When Zn2ZrO4 (R-3m) is calculated with r2SCAN+rVV10, the calculated energy gap is 2.8 eV. We ran HSE06 on Na2Ti2O4(OH)2·H2O (P2) and found that its calculated energy gap is 3.6 eV. We ran PBEsol on Pt$_{2}$K$_{2}$B (Fd$\bar{3}$m) (wavelength: 633, thickness: 10) and found that its CIE b* is 8, its chroma √(a*² + b*²) is 9, its flat-surface solar absorptance is 44 %, its visible light transmission (VLT) at 10 nm film thickness is 49 %, its width of the hyperbolic energy window is 0.00 eV and its difference in %R between polarizations (λ = 633 nm) is 0 points. When gold monochloride (I4$_{1}$/amd) is calculated with r²SCAN, the electron DOS mass is 0.20 m0, the smallest principal value of the conduction-band effective mass tensor is 0.19 m0, the largest principal value of the conduction-band effective mass tensor is 0.21 m0, the CB to CB+1 separation ΔE at the CBM k-point is 0.27 eV, the DOS effective mass m$_{d}$* for holes is 0.88 m0 and the m$_{h}$* along the lightest direction is 0.23 m0. We ran r²SCAN on CaMgAg (Pnma) and found that its formation energy is -0.3 eV/atom. We ran r²SCAN on BaCuSF (P4/nmm) and found that its density ρ is 5.51 g/cc and its atomisation energy per atom is 4.72 eV/atom. When Sn$_{2}$AgNaTe$_{3}$ (R3m) is calculated with PBE, the net magnetic moment μ is 0.0 μB per atom. When actinium oxybromide (P4/nmm) is calculated with r2SCAN, of the electrons alone, at long wavelengths, the optical anisotropy Δn is 0.032 and the RI is 2.029. We ran HSE06 on K$_{2}$GeCl$_{6}$ (P6$_{3}$mc) and found that its calculated minimum direct energy gap is 3.54 eV. We ran r²SCAN on Cs2Cd6As5 (I4/mmm) and found that its density ρ is 5.82 g/cc, its signed distance to the hull of all other phases (positive above) is 29 meV atom⁻¹, its atomisation energy per atom is 2.07 eV/atom and its electronic DOS g(E$_{F}$) is 0.33 per eV per atom. When breithauptite (nickel monoantimonide) is calculated with r²SCAN, the line resistivity at 8 nm linewidth and 300 K (square cross-section, r2SCAN) is 21.8 micro-ohm cm. When PdTe$_{3}$Se$_{2}$ (Cm) (no spin) is calculated with r2SCAN+rVV10, the average volume per atom is 26 Å^3/atom. We ran PET-OMat, quasi-harmonic to first order, on a structure that the potential relaxed and DFT didn't on lanthanum dysprosium oxide (P3m1) and found that its average linear thermal expansion coefficient at 300 K (machine-learning potential) is 12.8 ×10⁻⁶ K⁻¹, its linear thermal expansivity α averaged over 300–1000 K with a machine-learned force field is 13.8 ×10⁻⁶ K⁻¹, its Grüneisen parameter γ at 300 K (MLIP) is 1.87, its (∂P/∂T)_V at 300 K from a machine-learned interatomic potential is 4.33 MPa/K, its α$_{a}$(300 K) from a machine-learned interatomic potential is 10.8 ×10⁻⁶ K⁻¹ and its b-axis CTE at 300 K (ML potential) is 10.8 ×10⁻⁶ K⁻¹. We ran a learned potential, quasi-harmonic to first order, on a structure that the potential relaxed and DFT didn't on filled skutterudite Os$_{4}$CaSb$_{12}$ (Im$\bar{3}$) and found that its MLIP-predicted c-axis CTE at 300 K is 7.9 ×10⁻⁶ K⁻¹. When PbFCl-type lanthanum fluoride sulfide is calculated with r²SCAN, the density ρ is 5.50 g/cc, the signed distance to the hull of all other phases (positive above) is -43 meV atom⁻¹ and the atomisation energy per atom is 6.05 eV/atom. In experiments on it, the density is 5.54 g/cm³ (tetragonal PbFCl type, X-ray density). When Ta3ReTc2 (P-3m1) is calculated with PBEsol, harmonic, the minimum PBEsol ω$_{opt}$ at Γ (< 0 if imaginary) is 150 1/cm, the ω$_{max}$(Γ) (PBEsol, no NAC) is 238 1/cm, the lowest cell-doubling zone-boundary phonon frequency from PBEsol (imaginary frequencies given as negative) is 88 1/cm, the largest imaginary phonon frequency from PBEsol (shown as negative, 0 if none) is 0 1/cm, the maximum phonon frequency (PBEsol) is 245 1/cm and the ⟨ω$_{ph}$⟩ from PBEsol is 174 1/cm. We ran r2SCAN+rVV10, for one domain at 0 K on lithium tetrabromozincate (Pmn2$_{1}$) and found that its magnitude of the longitudinal piezoelectric coefficient d$_{33}$ along c is 11.5 pC/N. We ran PBEsol, at 300 K with vibrations on Pd$_{4}$LuCa$_{3}$ (Im$\bar{3}$m) and found that its vibrationally corrected PBEsol equilibrium volume at 300 K is 20.66 Å^3/atom. When Ga$_{2}$CaN$_{2}$ (P6$_{3}$/mmc) is calculated with HSE06, the formation energy is -0.6 eV/atom. When Na5As2H (Amm2) is calculated with r²SCAN, the calculated Kane parameter E$_{p}$ for the transition across the lowest direct bandgap is 2.01 eV and the calculated absorption onset offset E$_{onset}$ − E$_{g}$ is 0.11 eV. When CuAl2Se3I (Cm) is calculated with PBEsol, the formation energy is -0.6 eV/atom. When WNbO$_{2}$Cl$_{4}$ (Cm) is calculated with r2SCAN+rVV10, the calculated energy gap is 0.0 eV. When Al$_{3}$NiMgLu (Cmcm) is calculated with r²SCAN, the net magnetic moment μ is 0.0 μB per atom. We ran r²SCAN on Ag$_{3}$O (P6$_{3}$/mcm) and found that its average volume per atom is 15 Å^3/atom. In experiments on Ag3O (P-31m), the volume is 15.16 Å³/atom (diffraction). When HfZnSe$_{3}$ (Cmc2$_{1}$) is calculated with derived from a calculation of effective masses (r2SCAN on HSE06+D3's structure, without spin-orbit coupling), the r²SCAN mean in-plane hole mass is 1.19 m0. We ran DD-r2SCANH with spin-orbit coupling on Ac$_{2}$SrO$_{4}$ (I$\bar{4}$2d) and found that its E$_{g}$^dir − E$_{g}$ (DD-r2SCANH) is 0.00 eV. We ran r2SCAN+rVV10 on SnSrSe$_{2}$ (Pm) and found that its average volume per atom is 29 Å^3/atom. When Sn$_{2}$CaP$_{2}$ (R$\bar{3}$m) is calculated with r2SCAN+rVV10, the density ρ is 4.65 g/cc, the signed distance to the hull of all other phases (positive above) is -33 meV atom⁻¹, the atomisation energy per atom is 3.86 eV/atom and the electronic DOS g(E$_{F}$) is 0.08 per eV per atom. We ran r2SCAN+rVV10, from the optical spectrum on Hg$_{4}$O (Pmma) and found that its ħω_p (Drude) is 1.93 eV. We ran r²SCAN on CuSrLi$_{3}$N$_{2}$ (I4$_{1}$md) and found that its net magnetic moment μ is 0.0 μB per atom. When PbGa$_{3}$Zn$_{2}$Ba$_{5}$ (P$\bar{6}$m2) is calculated with r²SCAN, the room-temperature resistivity is 57 micro-ohm cm. When LuCu2Si2 (I4/mmm) is calculated with r²SCAN, the lowest principal value of ρ$_{e}$-ph at 300 K from the r2SCAN functional is 9.48 micro-ohm cm, the resistivity anisotropy ρ$_{max}$/ρ$_{min}$ (r2SCAN) is 1.18, the phonon contribution to the resistivity at 77 K (Ziman formula, r2SCAN meta-GGA) is 1.40 micro-ohm cm, the temperature coefficient of the phonon-limited resistivity at 300 K in r2SCAN is 0.384 % per K, the Drude relaxation time at 300 K (r2SCAN) is 20.8 fs and the plasma energy ħω_p (r2SCAN) is 4.85 eV.